Within DFT (r2SCAN), K3ZrSeBrF4 (I4mm) is found to have a density of 2.97 g/cc, an energy relative to the most stable decomposition products of 36 meV per atom and an E_coh of 4.46 eV/atom. Within r²SCAN+rVV10, In5BiSe (P21/m) is found to have a formation enthalpy of -0.1 eV/atom. Within DFT (r2SCAN), RaSnWO6 (P312) is found to have a density of 7.05 g/cc, an energy relative to the most stable decomposition products of 103 meV per atom and an E_coh of 5.71 eV/atom. Within DFT (r2SCAN), Nb3N2 (P63/mcm) is found to have a formation enthalpy of -0.9 eV/atom. Within DFT (r2SCAN), MnIr2 (0001) (P-3m1) is found to have a γ_surf of 1.9 J m⁻². Within hybrid DFT (HSE06), RaAc2O4 (Fd-3m) is found to have a mean atomic volume of 23 Å^3/atom. Within DFT (r2SCAN), Ta2RuSi (P42/n) is found to have a mean atomic volume of 16 Å^3/atom. Cs3LaBi2Se6 (C2/m) (light: 520, lifetime: 1, gap: HSE06, bands: semilocal) was studied in AMSET (on r²SCAN's bands), where its electron mobility μ_n in the solar cell equals 4.8 cm²/(V s) and its μ_h in the photovoltaic cell equals 3.3 cm²/(V s). Within DFT (r2SCAN), the (100) surface of Na3SiB3O8 (P-4) (remark: perhaps lowered by a distortion) is found to have a γ_surf of 0.9 J m⁻². Pa3C4 (310) (I-43d) was studied in DFT (r2SCAN), where its γ_surf equals 0.9 J m⁻². Ti5Si2O (C2/m) was studied in DFT (r2SCAN) (remark: the magnetic order is undecided), where its magnetization M equals 0.0 Bohr magnetons per atom. Measurements on Be2SiO4 (R-3) find a volume of 8.75 Å³/atom (298 K, diffraction). beryllium silicate (Pmn21) was studied in DFT (r2SCAN), where its mean atomic volume equals 9 Å^3/atom. Within DFT (r2SCAN), Sb2As (P-3m1) is found to have a formation enthalpy of 0.0 eV/atom. Within PBEsol+DMFT at 600 K with U = 7.2 eV and a fixed double counting, Sr7Fe2Al2Ti4As2O17 (I4/mmm) (u: 7.2, double counting: fixed, bands: pbesol, kelvin: 600) is found to have a magnetic-ion contribution to the states at the poorer edge of the DMFT gap (0 if there is no gap or a wide band sets it) of 0.00 %. In the lab, MgNb2O6 (magnocolumbite, Pbcn) shows a density of 4.99 g/cm³. columbite magnesium niobate (no spin) was studied in DFT (r2SCAN), where its density equals 5.02 g/cc and its E_coh equals 6.47 eV/atom. Within r²SCAN+rVV10, Nb2SiO7 (P-1) is found to have a mean atomic volume of 13 Å^3/atom. FeNb5O14 (P-1) was studied in hybrid DFT (HSE06), where its calculated energy band gap equals 2.1 eV. Within r²SCAN+rVV10, Sc4Zr5S9 (P-6m2) is found to have a calculated energy band gap of 0.0 eV. Within r²SCAN+rVV10, MnCuZnP2 (Pnma) is found to have a formation enthalpy of -0.3 eV/atom. CsMoO3F (P-421m) was studied in r²SCAN+rVV10, where its magnetization M equals 0.0 Bohr magnetons per atom. Cu2RuWO6 (R-3) was studied in DFT (r2SCAN), where its density equals 8.08 g/cc, its energy relative to the most stable decomposition products equals 115 meV per atom, its E_coh equals 5.23 eV/atom and its DOS at E_F equals 0.27 per eV per atom. ZnCo3MnFe6GeO16 (Cm) was studied in r²SCAN+U, where its mean atomic volume equals 11 Å^3/atom. Zr7O8N4 (P1) was studied in hybrid DFT (HSE06), where its formation enthalpy equals -2.9 eV/atom. iron(II) chromate (I41md) was studied in a test of r²SCAN+U's magnetic order (no splitting calculated), where its mean altermagnetic spin-splitting energy calculated with the HSE06 hybrid functional equals 0.000 eV.